Calculated properties

* Mo4S2SeTe5 (space group Pm): DFT (LDA) (remark: doubtful) conduction-band effective mass 0.60 m_0
* Ga2TeSe (space group P63mc): r2SCAN+rVV10 (remark: doubtful) conduction-band effective mass 0.14 m_0
* zinc aluminum selenide (space group I-4): DFT (r2SCAN) conduction-band effective mass 0.22 m_0
* BaCdF4 (space group R-3m): DFT (r2SCAN) conduction-band effective mass 0.53 m_0
* Be2SbI (space group P3m1): PBE+D3(BJ) (remark: doubtful: the gap is so narrow that the bands may be inverted) conduction-band effective mass 0.27 m_0
* Ge4SSe2Te (space group Pm), -2% uniaxial strain along [010]: DFT (LDA) (remark: doubtful) conduction-band effective mass 0.41 m_0
* CsLaO2 (space group P4mm): DFT (LDA) conduction-band effective mass 0.69 m_0
* Mg2STe (space group P4/mmm): DFT (PBEsol) conduction-band effective mass 0.26 m_0
* magnesium germanium nitride (space group P3m1): DFT (PBEsol) (remark: doubtful: the gap is so narrow that the bands may be inverted) conduction-band effective mass 0.10 m_0
* ScVAs2Br2 (space group Pm), +1.5% uniaxial strain along [010]: PBE+D3(BJ) (remark: doubtful) conduction-band effective mass 1.64 m_0
* Zr3Ge3N8 (space group R-3m): LDA (VWN) conduction-band effective mass 0.54 m_0
* YAl3O6 (space group R3): DFT (r2SCAN) conduction-band effective mass 0.47 m_0
* InGaP2 (space group Cm), -0.75% uniaxial strain along [100]: DFT (PBEsol) conduction-band effective mass 0.08 m_0 [experimental value: InGaP2 (alloy, F-43m): electron mass = 0.092 m_e (film, optically detected cyclotron resonance)]
* Zn6S5Se (space group P3m1), -2% biaxial strain in the (0001) plane: DFT (PBEsol) conduction-band effective mass 0.16 m_0
* Sn3PtS7Se (space group R3m), +1% uniaxial strain along [0001]: DFT (PBE) (remark: doubtful) conduction-band effective mass 0.51 m_0
* Zn4S3Se (space group Pm): mBJ conduction-band effective mass 0.25 m_0
* SnPtS2Se2, two-dimensional crystal, +2.4% biaxial strain in its plane: PW91 conduction-band effective mass 0.56 m_0
* alpha-alumina (space group R-3c), -1.2% biaxial strain in the (0001) plane: GLLB-SC conduction-band effective mass 0.42 m_0
* GeSi5N8 (space group I-4), +3% biaxial strain in the (100) plane: DFT (r2SCAN) conduction-band effective mass 0.65 m_0
* Al3PAsSb (space group P3m1), at 6 GPa: DFT (PBE) (remark: doubtful: the gap is so narrow that the bands may be inverted) conduction-band effective mass 0.33 m_0
* β-silicon nitride, -3% uniaxial strain along [1-100]: PBEsol+D3(BJ) conduction-band effective mass 0.49 m_0 [experimental value: Si3N4 (amorphous): electron mass = 0.5 m_e (film, approximate value)]
* NaI (space group Fm-3m): DFT (r2SCAN) conduction-band effective mass 0.28 m_0
* Ge2N2O (space group Cc), +0.5% uniaxial strain along [010]: optB86b-vdW conduction-band effective mass 0.31 m_0
* LaAlO3 (space group I4/mcm): DFT (PBE) conduction-band effective mass 0.60 m_0